As measured, B3 H8 K1 (Cmcm) has a = 7.426, b = 8.081, c = 8.196 Å (298 K, diffraction, on the paper's own axes). At the DFT (r2SCAN) level, orthorhombic B3 H8 K1 (Cmcm, no. 63) (remark: doubtful) shows a cell length a of 7.186 angstrom.
According to DFT (PBEsol), a neutral H interstitial in Sn3Ge3Si (Cm) (42-atom cell, from the pure elements) has a formation energy of 0.71 eV.
According to DFT (r2SCAN), K2HgTe2 (C2/m) has a volume of 44.0 A^3/atom.
According to DFT (PBEsol), orthorhombic Fe2 Mn5 Ni3(110) (Cmmm, no. 65) (9.3 Å film) (remark: doubtful) has a γ_surf of 2.55 J/m2.
At the hybrid DFT (HSE06) level, tetragonal Ca1 Fe1 Ni1 Si2(100) (I-4m2, no. 119) (5.8 Å film) shows a WF of 3.80 eV.
According to DFT (r2SCAN), a neutral missing phosphorus atom (V_P) (next to 3 Ga and 1 In) in monoclinic Ga2 In1 P3 (P2, no. 3) (24-atom cell, from the pure elements) has a formation energy of 3.02 eV.
According to optB88-vdW, bromine at the sulfur position (Br_S) in triclinic S2 Sc3 Te2 (P-1, no. 2) (1 in 10) (remark: doubtful: it includes the strain energy of another functional's geometry) has an energy of substitution of 1.25 eV.
According to DFT (r2SCAN), gold at the copper position (Au_Cu) in cubic Ag1 Cu4 Ti1 (F-43m, no. 216) (1 in 16) has a cell length a of 6.865 angstrom, a mean dopant–neighbour distance over the 6 closest atoms of 2.516 angstrom and a change in average atomic volume of 2.474 %.
Experimentally, Ga1 Mn2 V1 (Fm-3m) has a volume of 14.15 Å³/atom (diffraction). At the DFT (r2SCAN) level, cubic Ga1 Mn2 V1 (Fm-3m, no. 225) (remark: doubtful) shows a volume of 13.8 A^3/atom.
According to DFT (r2SCAN), zirconium at the niobium position (Zr_Nb) in tetragonal As1 Nb1 O5 (P4/n, no. 85) (1 in 4) has a cell length a of 6.619 angstrom, a length of lattice vector c of 4.106 angstrom, a mean dopant–neighbour distance over the 5 closest atoms of 2.057 angstrom and a change in average atomic volume of 2.108 %.
According to DFT (PBEsol), tetragonal Hf1 N1 Ta2 (P4/nmm, no. 129) has an average DOS within approximately ±0.4 eV of the Fermi level of 0.667 states/eV per atom.
At the DFT (LDA) level, a neutral missing lead atom (V_Pb) in orthorhombic Cd1 Pb1 Rb2 (Cmcm, no. 63) (32-atom cell, from the pure elements) (remark: doubtful: it includes the strain energy of another functional's geometry) shows a formation energy of 1.43 eV.
According to DFT (PBEsol), a neutral missing cobalt atom (V_Co) (next to 4 Al and 8 Co) in tetragonal Al1 Co6 Si1 (P4/mmm, no. 123) (32-atom cell) has an average DOS within approximately ±0.4 eV of the Fermi level of 1.273 states/eV per atom, a DOS spin polarization near E_F of -52.75 %, a net μ_spin per cell of 24.5 μB and a largest on-site spin moment of 1.550 μB.
According to DFT (r2SCAN), monoclinic Al5 As4 Ga1 Sb2 (P2, no. 3) has a cell length a of 5.847 angstrom, a lattice parameter b of 5.848 angstrom and a length of lattice vector c of 9.214 angstrom.
At the DFT (PBEsol) level, TiIr2In (P4/mmm) shows a wavenumber of the lowest-lying optical phonon at the Brillouin zone centre (negative if imaginary) of 61.97 cm-1.
According to WC, monoclinic Au4 Hf1 Hg1 (C2/m, no. 12) has an average DOS within approximately ±0.4 eV of the Fermi level of 0.331 states/eV per atom.
At the hybrid DFT (HSE06) level, trigonal Hf2 In1 Ni4 Zn1(10-10) (P-3m1, no. 164) (3.6 Å film) (remark: doubtful: it includes the strain energy of another functional's geometry) shows a γ_surf of 2.36 J/m2.
At the HISS level, Sr2Au2Sb (Immm) shows an average DOS within approximately ±0.4 eV of the Fermi level of 0.404 states/eV per atom.
According to DFT (PBEsol), neutral carbon at an interstitial site (C_i) in trigonal La1 N1 O2 Sc2 (P-3m1, no. 164) (54-atom cell, from the pure elements) has a formation energy of 4.09 eV.
At the DFT (r2SCAN) level, rhombohedral Rh1 S2 Te1(11-20) (R-3m, no. 166) (8.8 Å film) shows a γ_surf of 0.65 J/m2.
According to DFT (LDA), orthorhombic Ir1 Nb2 Pd1 Si2(010) (Pmc21, no. 26) (14.6 Å film) (remark: doubtful: it includes the strain energy of another functional's geometry) has a γ_surf of 3.22 J/m2.
At the DFT (PBEsol) level, neutral antisite nickel on the vanadium sublattice (Ni_V) in tetragonal Ga1 Ni1 V1 (I4mm, no. 107) (27-atom cell) shows an average DOS within approximately ±0.4 eV of the Fermi level of 0.819 states/eV per atom.
According to HISS, In4Se3S (Pm) has a conduction-band effective mass of 0.16 m₀.
According to DFT (r2SCAN), Se substituting for Sb (site 2 of 3) in In5As2Sb3 (Cm) (1 in 9) (remark: doubtful) has an energy of substitution of -0.51 eV.